{"formula": "CsK2At3", "sg": "P-3m1", "xc": "PBEsol", "theoretical band gap [eV]": 2.95}
{"formula": "Cd2TlPN4", "sg": "Pmn21", "xc": "PBEsol", "theoretical band gap [eV]": 0.00}
{"formula": "CuGa3As2Te2", "sg": "P-4m2", "case": "+0.5% biaxial strain in the (110) plane", "xc": "r²SCAN", "theoretical band gap [eV]": 0.30}
{"formula": "TaTi₃Mo₄", "sg": "#25", "case": "lattice parameters set to TaW₃Mo₄ values", "xc": "PBEsol", "theoretical band gap [eV]": 0.00}
{"formula": "CuGePTe", "sg": "#160", "xc": "MS2", "theoretical band gap [eV]": 0.00}
{"formula": "Sr₂LaTaO₆", "sg": "#12", "xc": "PBEsol", "theoretical band gap [eV]": 3.57}
{"formula": "PtCoSi", "sg": "#216", "xc": "LDA", "theoretical band gap [eV]": 0.00}
{"formula": "Li5PS", "sg": "P4/mmm", "xc": "DD-RSH-CAM", "theoretical band gap [eV]": 2.45}
{"formula": "AlNH2", "sg": "Cm", "case": "on the lattice of GaNH2", "xc": "RS-DDH", "theoretical band gap [eV]": 6.77}
{"formula": "LiMgP", "sg": "#216", "case": "lattice parameters set to LiMgAs values", "experimental value": "unstrained LiMgP (cubic MgAgAs type (C1b, half-Heusler), F-43m): band gap 2.3 eV (powder, 300 K, UV-Vis diffuse reflectance)", "xc": "SCAN0", "theoretical band gap [eV]": 3.13}
{"formula": "YZrIr₂Al", "sg": "#119", "case": "-2.4% uniaxial deformation along [001]", "xc": "HSEsol+SOC", "theoretical band gap [eV]": 0.00}
{"formula": "Ba₃AlN₃", "sg": "#176", "xc": "HISS", "theoretical band gap [eV]": 1.47}
{"formula": "Cs₃RbTe₂", "sg": "#115", "xc": "DD-RSH-CAM+SOC", "theoretical band gap [eV]": 3.46}
{"formula": "Fr₂KYI₆", "sg": "#225", "case": "lattice parameters set to Fr₂KYBr₆ values", "xc": "HSE06", "theoretical band gap [eV]": 4.13}
{"formula": "Bi₂Te₅", "sg": "#12", "xc": "vdW-DF2", "theoretical band gap [eV]": 0.00}
{"formula": "Na₃In₃SeS₅", "sg": "#157", "xc": "GW (G₀W₀@HSE06)", "theoretical band gap [eV]": 3.23}